crystal  space group  case  functional  remark  result  experiment
NiPt  R-3m  (11-20) surface plane, 8.0 Å film  revPBE  -  total magnetic moment per atom 0.61 μB per atom  -
IrPt3Ag4  P-6m2  -  DFT (PBE)  -  formation energy from the elements 0.09 eV atom⁻¹  -
GeSi2N4  Pm  neutral Si-on-Ge antisite defect (site 2 of 2), 28-atom cell, from the pure elements  DFT (PBE)  -  formation energy -2.51 eV  -
CrSi2  I4/mmm  (110) surface, 8.6 Å film  r2SCAN meta-GGA  doubtful: it includes the strain energy of another functional's geometry  surface energy 2.17 J m-2  -
hcp Ag  -  (0001) surface plane, 4.7 Å film  PET-OMAD-S (machine-learned potential)  -  surface energy 0.96 J m-2  Ag (Fm-3m): mean surface energy 1.14 J/m²
CdSn2O3  C2/m  (100) surface, 9.1 Å film  DFT (PBE)  -  theoretical VBM–CBM gap 1.54 eV  -
wurtzite ZnTe  P6_3mc  (11-20) surface plane, 6.5 Å film  DFT (PBE)  -  IP 5.49 eV  ZnTe (F-43m): ionisation energy 5.79 eV
CuPt-ordered GaAlAs2  R3m  (11-20) surface, 4.0 Å film  DFT (PBE)  -  electron affinity 3.75 eV  -
SnPtS2Se2  C2/m  sheet, 1 layer  rev-vdW-DF2  -  theoretical minimum direct band gap 1.523 eV  -
1T-HfSe2  P-3m1  nanosheet, 2 layers  r2SCAN+rVV10  -  theoretical VBM–CBM gap 0.74 eV  bulk HfSe2 (CdI2-type layered hexagonal, P-3m1): band gap 1.22 eV (single crystal, 300 K, optical absorption)
orthorhombic tridymite (SiO2)  C222_1  -  Tersoff (force field)  -  average volume per atom 15.7 Å3/atom  volume 15.08 Å³/atom (diffraction)
Si2N2O  Cmc2_1  substitutional B impurity at the Si site, 1 in 12  DFT (PBE)  -  net spin magnetization integrated over the cell 0.997 μB; largest single-site spin moment (m_max) 0.199 μB  -
TiGeO4  P2_1/c  (001) surface plane, 7.4 Å film  optB88-vdW  doubtful: it includes the strain energy of another functional's geometry  surface energy 1.44 J m-2  -
La2Co2O3Se2  I4/mmm  (100) surface, 4.0 Å film  HSEsol  not the ground state; doubtful: this k-mesh is coarse for a metal  WF 4.78 eV  -
WGeSi  Cmmm  (010) surface plane, 12.0 Å film  revPBE  doubtful  N(E) within ~0.2 eV of E_F 0.464 states/eV per atom  -
Ge3Si3N8  R-3m  C substituting for N (next to 2 Ge and 2 Si), 12.5% C  mBJ  -  net spin magnetization integrated over the cell 1 μB; largest single-site spin moment (m_max) 0.365 μB  -
demicheleite-(I) (BiSI)  Pnma  neutral I-on-Bi antisite defect, 24-atom cell  PBE+D3(BJ)  -  theoretical largest eigenvalue gap in the neighborhood of the Fermi level 0.949 eV; theoretical ε(lowest unoccupied) − ε(highest occupied) 0.949 eV  undoped BiSI (Pnma): optical gap 1.64 eV (optical absorption)
wurtzite AlN  -  (10-10) surface plane, 13.6 Å film  optB86b-vdW  doubtful: it includes the strain energy of another functional's geometry  surface energy 2.52 J m-2  -
NiAl  P6/mmm  (10-11) surface plane, 7.6 Å film  MACE-MPA-0 (machine-learned potential)  -  surface energy 2.01 J m-2  -
PtCuAl4  I422  (100) surface plane, 6.0 Å film  DFT-LDA  doubtful  N(E) within ~0.2 eV of E_F 0.431 states/eV per atom  -
GaAlAsSb  Pm  neutral As-on-Sb antisite defect (site 3 of 4), 32-atom cell  DFT (PBEsol)  -  average outward displacement of the defect's nearest neighbors -0.117 Å; maximum host-atom displacement Δr_max 0.172 Å  -
HfSi  P6_3/mmc  (11-20) surface plane, 13.1 Å film  DFT (PBE)  -  mean distance to the closest neighbouring atom 2.669 Å; z_max − z_min of the slab's atomic positions 11.26 Å; min. internuclear distance 2.614 Å  -
CdMnBr2Cl2  -  nanosheet  HSE06 hybrid DFT  -  total magnetic moment per atom 0.83 μB per atom  -
SnSiGe2  I-42d  (110) surface, 8.4 Å film, hydrogen-capped  RPBE  -  theoretical VBM–CBM gap 1.14 eV  -